At the r²SCAN level, D019 Ni3Zr in No. 194 shows a bulk modulus B of 188 GPa. According to r²SCAN, NbZrO4 in No. 2 has a bulk modulus B of 228 GPa. At the r2SCAN+U level, Mn6CrO7 in P42/mmc shows a bulk modulus B of 121 GPa. According to r²SCAN, spinel Sn3N4 has a bulk modulus B of 187 GPa. Measurements on it find a bulk modulus of 158 GPa (powder, high-pressure X-ray diffraction in argon). At the r2SCAN+rVV10 level, Zr3P4S14 in No. 12 shows a bulk modulus B of 18 GPa. At the r2SCAN+rVV10 level, InRhO4H2 in No. 6 shows a bulk modulus B of 172 GPa. According to r²SCAN, KPF6 in R-3 has a bulk modulus B of 22 GPa. Experiment gives KPF6 (phase not stated) a bulk modulus of 15 GPa. According to r²SCAN, MgLaSi2 in No. 141 has a bulk modulus B of 75 GPa.